First-principles data

formula  symmetry  case  theory  remark  result  experimental value
tetragonal Na2LiTaS4  P-42m  -1% uniaxial strain along [100]  HSE06 hybrid DFT  -  calculated smallest direct gap 4.325 eV; energy relative to the unstrained cell 0.293 meV/atom; uniaxial stress, positive in tension -0.259 GPa  -
rhombohedral GeSc2STe3  R3m  -  DFT-LDA  -  density of states within about 0.2 eV of the Fermi level 0.273 states/eV per atom  -
rhombohedral RbK2LaBr6  R3  +1% biaxial strain in the (0001) plane  DFT (PBEsol)  without LO-TO splitting  highest zone-center phonon frequency 159 cm⁻¹  -
cubic GeF3  Fm-3m  -  PET-MAD-S 1.6 (machine-learned potential)  -  volume 17 Å³ per atom  -
tetragonal HfPtPdCu  I-4m2  -  HSE06 hybrid DFT  doubtful: it includes the strain energy of another functional's geometry  formation energy -0.9 eV per atom  -
triclinic SiGeO4  P1  at 4 GPa  HSE06 hybrid DFT  -  longest distance from Ge to its first shell of neighbours 1.738 Å; change in volume -11.30 %  -
cubic Zn3Y  Pm-3m  -  PET-MAD-S 1.6 (machine-learned potential)  -  lowest optical phonon at the zone centre (negative if imaginary) 34.11 cm⁻¹  -
KAgO2  C2/c  +1% biaxial strain in the (001) plane  r2SCAN meta-GGA  -  longest distance from K to its first shell of neighbours 2.965 Å; strain normal to the (001) plane -0.309 %  -
tetragonal Cd2GeSiAs4  I-4  -  DFT (PBEsol)  -  shear modulus (Hill average) 30.55 GPa; Young's modulus (Hill average) 79.04 GPa; elastic constant C11 94.66 GPa; elastic constant C12 49.06 GPa; elastic constant C13 51.14 GPa; elastic constant C33 82.97 GPa  -
chalcopyrite silver aluminum diselenide  -  -  HSE06 hybrid DFT  -  calculated band gap 2.3 eV  band gap = 2.55 eV
Mn2NiSn  F-43m  -  DFT (PBEsol)  not the ground state  net magnetic moment 1.0 μB per atom  Mn2NiSn (alloy, Fm-3m): saturation moment per atom = 0.7 μB (3 K, SQUID M(H) extrapolated from 7 T to zero field)
ilmenite-type zinc metastannate  R-3  -  rigid-ion Morse (force field)  -  volume 11 Å³ per atom  -